Li7 Nb12 S24 in No. 2 / PBEsol / density of states N(E) averaged over approximately EF ± 0.4 eV: 0.384 states/eV per atom / polycrystalline shear modulus in the Voigt-Reuss-Hill approximation: 41.93 GPa / Young's modulus (Voigt–Reuss–Hill average): 102.2 GPa / Poisson's ratio (Voigt–Reuss–Hill average): 0.219 / speed of sound (longitudinal, polycrystalline): 5.174 km s⁻¹ / shear sound speed (polycrystalline): 3.104 km s⁻¹
Ge4 S1 Se1 Sn4 Te6 in No. 6 / PBEsol / calculated direct gap Eg,dir: 0.230 eV
NS2 in P-1, at 4.5 GPa / LDA / polycrystalline shear modulus in the Voigt-Reuss-Hill approximation: 26.16 GPa / Young's modulus (Voigt–Reuss–Hill average): 68.68 GPa / Poisson's ratio (Voigt–Reuss–Hill average): 0.313
C3 La2 Mo2 in No. 12 / BEEF-vdW / volume per atom: 16.6 Å^3/atom
germanium diselenide in No. 14, keeping the SiSe2 lattice / PBE0 / calculated bandgap: 3.11 eV; vs lab value: unstrained GeSe2 (amorphous): optical gap 2.25 eV
Heusler UNi2In, under biaxial strain of +3.6% in the (001) plane / r²SCAN (remark: doubtful) / wavenumber of the lowest-lying optical phonon at the Brillouin zone centre (negative if imaginary): -74.10 cm-1
Mn2 Sc1 in No. 227, keeping the ScOs2 lattice / HSE06 / density of states N(E) averaged over approximately EF ± 0.2 eV: 0.867 states/eV per atom / spin polarization ratio near the Fermi energy: -71.80 % / largest single-site spin moment (m_max): 3.786 μ_B
Cr1 Mg5 Ni2 O8 in No. 123 / r²SCAN / density of states N(E) averaged over approximately EF ± 0.4 eV: 0.147 states/eV per atom / spin polarization ratio near the Fermi energy: -53.81 % / largest single-site spin moment (m_max): 3.098 μ_B
Si2H4O2SSe in Pc, at 3 GPa / optB88-vdW / hole effective mass mh* harmonically averaged over directions: 2.395 m₀
Nb2GeO6 in C2/c / MACE-MPA-0 (machine-learned potential) / enthalpy of formation: -2.42 eV per atom
In1 Mo1 O2 in No. 166 / PBEsol / density of states N(E) averaged over approximately EF ± 0.2 eV: 0.451 states/eV per atom / mean Fermi velocity ⟨vF⟩: 5.871 10⁵ m/s
C16H22Br6F2N2Pb in No. 2 / HSE06+D3 / volume per atom: 12.8 Å^3/atom
Cr1 S2 Sn1 in No. 166, parallel spins / PBEsol / net magnetic moment μ: 0.72 Bohr magnetons per atom
Co4 Ge3 Ti1 in No. 139, under biaxial strain of -2.4% in the (001) plane / PBEsol / net magnetic moment μ: 0.24 Bohr magnetons per atom
Hf2In2C in R-3m, -1.5% biaxial strain in the (0001) plane / r²SCAN / volume per atom: 19.0 Å^3/atom
Hg2 Mn2 Se1 Te3 in No. 156 / PBEsol+DMFT / largest long-lived d-shell local moment in the paramagnetic state: 4.375 μ_B / instantaneous d-shell moment (maximum over sites): 4.424 μ_B
ZrS3 in Cmcm, +1.5% uniaxial strain along [001] / GFN1-xTB (tight binding) (remark: doubtful: it relaxed to a cell whose proportions differ from the given one's by over 8%) / hole effective mass mh* harmonically averaged over directions: 2.005 m₀ / energy difference ΔE with respect to the unstrained lattice: 1.194 meV atom⁻¹ / uniaxial stress (+ tensile, − compressive): 1.325 GPa; vs lab value: unstrained ZrS3 (P21/m): hole mass 0.87 m_e (along b, nano-ARPES)
Fe1 Nb2 Ta3 in No. 65, AFM, alternating (010) planes / r²SCAN / density ρ: 12.85 g/cm3 / average nearest-neighbour interatomic distance: 2.757 Å
Gd2 O6 W1 in No. 121 / HSE06 / net magnetic moment μ: 1.56 Bohr magnetons per atom
B1 Fe6 Si2 in No. 189, under biaxial strain of +1.5% in the (0001) plane / HSE06 / net magnetic moment μ: 1.62 Bohr magnetons per atom
calcium pyroniobate in No. 12, under biaxial strain of +2% in the (001) plane / PBEsol (remark: doubtful) / hole effective mass mh* harmonically averaged over directions: 2.073 m₀
Cu5 Pt3 in No. 123 / EAM (force field) (remark: without LO-TO splitting) / top zone-centre optical mode: 256 cm-1
Ag1 Au2 Cd2 Mg1 Y3 in No. 40 / r²SCAN / volume per atom: 22.7 Å^3/atom
Pb3 S2 Se2 Sn1 in No. 25, uniaxial [100] strain of +0.5% / HSEsol / calculated bandgap: 0.30 eV